First-principles data

Q: What does rev-vdW-DF2 give for Ge3Sn2C3 (space group P3m1, no. 156) (+1.2% [0001] uniaxial strain)?
A: The D(E) averaged from about 0.2 eV below to about 0.2 eV above E_F is 0.318 states/eV per atom, the E_strain is 0.601 meV atom⁻¹ and the uniaxial stress (+ tensile, − compressive) is 1.109 GPa.

Task: estimate the MACE-MPA-0 (machine-learned potential) result for ZrO2 (space group Pca2_1, no. 29) (-1.6% [001] uniaxial strain).
Answer: V/N 11.7 Å³/atom
As measured, unstrained ZrO2 (Pca21) has a volume of 11.28 Å³/atom (diffraction).